Computed values

Formula & Space group & System & Functional & Remark & Result & measured \\
\hline
orthorhombic ordered Sn$_{0.5}$Si$_{0.5}$O$_{2}$ & Cmmm, orthorhombic & Bi substituting for Sn, 1 in 8 & PBE0+D3(BJ) & doubtful & theoretical widest gap near the Fermi level 1.406 eV; net spin moment of the cell 1 μB & - \\
delafossite CuLaO$_{2}$ & - & Y substituting for La, 1 in 8 & RPBE & - & theoretical widest gap near the Fermi level 2.467 eV; theoretical gap between filled and empty levels 2.467 eV & - \\
MgCdS2 & I-42d & - & HSE06@PBE & - & theoretical widest gap near the Fermi level 3.119 eV; theoretical gap between filled and empty levels 3.119 eV & - \\
rhombohedral ordered AlP$_{0.5}$As$_{0.5}$ & R3m, rhombohedral & neutral interstitial As, 52-atom cell & r2SCAN meta-GGA & - & theoretical widest gap near the Fermi level 0.972 eV; theoretical gap between filled and empty levels 0.000 eV & - \\
monoclinic Mo$_{2}$WSe$_{6}$ & Cm, monoclinic & - & HSE06 hybrid DFT & - & theoretical widest gap near the Fermi level 1.289 eV; theoretical gap between filled and empty levels 1.289 eV & - \\
monoclinic Si$_{2}$GeO$_{6}$ & C2, monoclinic & neutral O vacancy (site 2 of 3), 36-atom cell & DFT (PBE) & - & theoretical widest gap near the Fermi level 4.199 eV; theoretical gap between filled and empty levels 4.199 eV & - \\
trigonal Al$_{2}$InN$_{3}$ & P3m1, trigonal & Si substituting for Al (site 2 of 4), 1 in 12 & r2SCAN+D4 & - & theoretical widest gap near the Fermi level 0.659 eV; theoretical gap between filled and empty levels 0.000 eV & - \\
tetragonal VHf$_{2}$AlO$_{8}$ & I$\bar{4}$, tetragonal & - & vdW-DF-cx & - & theoretical widest gap near the Fermi level 1.718 eV; theoretical gap between filled and empty levels 1.718 eV & - \\
rhombohedral BiRbF$_{6}$ & R$\bar{3}$, rhombohedral & neutral interstitial F, under +2% of biaxial strain in the (0001) plane, 24-atom cell & HSE06@PBE & - & theoretical widest gap near the Fermi level 5.259 eV; theoretical gap between filled and empty levels 3.560 eV; net spin moment of the cell 1 μB; largest spin moment on one atom 0.382 μB & - \\
ordered In$_{0.5}$Ga$_{0.5}$S & - & neutral Ga vacancy in a sheet, 36-atom cell & r2SCAN meta-GGA & doubtful: the moment doesn't fit the electron count, so bands are partly filled on this k-mesh & theoretical widest gap near the Fermi level 1.759 eV; theoretical gap between filled and empty levels 0.000 eV & - \\
orthorhombic ordered W$_{0.75}$Mo$_{0.25}$Se$_{2}$ & Pmm2, orthorhombic & neutral Se vacancy (site 4 of 4), 24-atom cell & HSE06@PBE & - & theoretical widest gap near the Fermi level 0.975 eV; theoretical gap between filled and empty levels 0.975 eV & - \\
tetragonal NaHF$_{2}$ & I4/mcm, tetragonal & - & HSE06 hybrid DFT & - & theoretical widest gap near the Fermi level 9.560 eV; theoretical gap between filled and empty levels 9.560 eV & - \\
hexagonal alpha-Al$_{2}$S$_{3}$ & - & P substituting for S (site 2 of 3), 1 in 18 & HSE06@PBE & - & theoretical widest gap near the Fermi level 1.699 eV; theoretical gap between filled and empty levels 1.690 eV; net spin moment of the cell 1 μB; largest spin moment on one atom 0.251 μB & undoped Al2S3 (P61): band gap 4.1 eV \\
trigonal ZnCdMgS$_{3}$ & P3m1, trigonal & - & HSE06@PBE & - & theoretical widest gap near the Fermi level 2.791 eV; theoretical gap between filled and empty levels 2.791 eV & - \\
monoclinic VTiHf$_{2}$O$_{8}$ & Pm, monoclinic & - & DFT (PBE) & - & theoretical widest gap near the Fermi level 2.482 eV; theoretical gap between filled and empty levels 0.297 eV & - \\
Al3NAs2 & I-4m2 & - & r2SCAN0 & - & theoretical widest gap near the Fermi level 1.824 eV; theoretical gap between filled and empty levels 1.824 eV & - \\
δ-GaSe & - & Si substituting for Ga (site 1 of 4), 4.17% Si & r2SCAN+D3(BJ) & - & theoretical widest gap near the Fermi level 0.992 eV; theoretical gap between filled and empty levels 0.000 eV & GaSe (P63mc): band gap 3.0 eV (film, 2 layers, 77 K, scanning tunnelling spectroscopy) \\
corundum-type In$_{2}$O$_{3}$ & - & Si substituting for In, 1 in 12 & PBE+D3 & - & theoretical widest gap near the Fermi level 0.754 eV; theoretical gap between filled and empty levels 0.000 eV & undoped In2O3 (corundum (α), R-3c): optical gap 3.7 eV \\
rhombohedral ordered Cd$_{0.5}$Zn$_{0.5}$S$_{0.5}$Se$_{0.5}$ & R3m, rhombohedral & neutral Zn vacancy, 28-atom cell & HSEsol & - & theoretical widest gap near the Fermi level 1.755 eV; net spin moment of the cell 2 μB; largest spin moment on one atom 0.231 μB & Cd0.5Zn0.5S0.5Se0.5 (wurtzite, P63mc): band gap 2.43 eV (film, 300 K, optical transmission) \\
CsMnSb & P4/nmm & Bi substituting for Sb, 1 in 8 & DFT-LDA & - & theoretical widest gap near the Fermi level 0.438 eV; theoretical gap between filled and empty levels 0.438 eV & - \\
rhombohedral ordered In$_{0.5}$Ga$_{0.25}$Al$_{0.25}$P & R3m, rhombohedral & Zn substituting for Al, 1 in 4 & DFT (PBE) & - & theoretical widest gap near the Fermi level 0.759 eV; theoretical gap between filled and empty levels 0.000 eV & undoped In0.5Ga0.25Al0.25P (alloy, F-43m): band gap 2.25 eV (disordered alloy, at direct-indirect crossover composition) \\
orthorhombic ordered Ge$_{0.5}$Sn$_{0.25}$Si$_{0.25}$O$_{2}$ & Immm, orthorhombic & - & HSE06@PBE & - & theoretical widest gap near the Fermi level 3.824 eV; theoretical gap between filled and empty levels 3.824 eV & - \\
Sc$_{2}$Te$_{3}$ & - & 2D sheet & revTPSS & - & theoretical widest gap near the Fermi level 0.484 eV; theoretical gap between filled and empty levels 0.484 eV & - \\
rhombohedral SnTiCd$_{2}$O$_{6}$ & R3, rhombohedral & Al substituting for Sn, 1 in 4 & DFT (PBEsol) & doubtful: the moment doesn't fit the electron count, so bands are partly filled on this k-mesh & theoretical widest gap near the Fermi level 2.284 eV; theoretical gap between filled and empty levels 0.000 eV & - \\
trigonal Zn$_{6}$S$_{2}$Se$_{3}$Te & P3m1, trigonal & - & DFT (PBEsol) & - & theoretical widest gap near the Fermi level 0.262 eV; theoretical gap between filled and empty levels 0.262 eV & - \\
trigonal Mg$_{6}$S$_{5}$Se & P3m1, trigonal & Sb substituting for Se, 1 in 4 & DFT (PBE) & doubtful: the moment doesn't fit the electron count, so bands are partly filled on this k-mesh & theoretical widest gap near the Fermi level 1.249 eV; theoretical gap between filled and empty levels 0.000 eV & - \\
antiperovskite Na$_{3}$OCl & - & Br substituting for Cl, 1 in 8 & HSE06 hybrid DFT & - & theoretical widest gap near the Fermi level 3.589 eV; theoretical gap between filled and empty levels 3.589 eV & - \\
orthorhombic BiSbSe$_{2}$I$_{2}$ & Pmn2$_{1}$, orthorhombic & - & HSE06@PBE & - & theoretical widest gap near the Fermi level 2.006 eV; theoretical gap between filled and empty levels 2.006 eV & - \\
trigonal Zn$_{2}$Hg$_{3}$MgS$_{6}$ & P3m1, trigonal & - & DFT-LDA & - & theoretical widest gap near the Fermi level 0.257 eV; theoretical gap between filled and empty levels 0.257 eV & - \\
rhombohedral ZnSiN$_{2}$ & R3m, rhombohedral & under -1.2% of biaxial strain in the (0001) plane (on the ordered crystal's own axes) & r2SCANh & - & theoretical widest gap near the Fermi level 1.945 eV; theoretical gap between filled and empty levels 1.945 eV & - \\
monoclinic ordered Sn$_{0.5}$Ge$_{0.5}$Se$_{0.5}$Te$_{0.5}$ & Pm, monoclinic & neutral Se-on-Ge antisite (next to 1 Se and 2 Te), 32-atom cell & HSE06@PBE & - & theoretical widest gap near the Fermi level 0.508 eV; theoretical gap between filled and empty levels 0.508 eV & - \\
trigonal AlGa$_{2}$N$_{3}$ & P3m1, trigonal & - & r2SCAN meta-GGA & - & theoretical widest gap near the Fermi level 2.897 eV; theoretical gap between filled and empty levels 2.897 eV & AlGa2N3 (alloy, P63mc): band gap 4.09 eV (film, photoluminescence peak) \\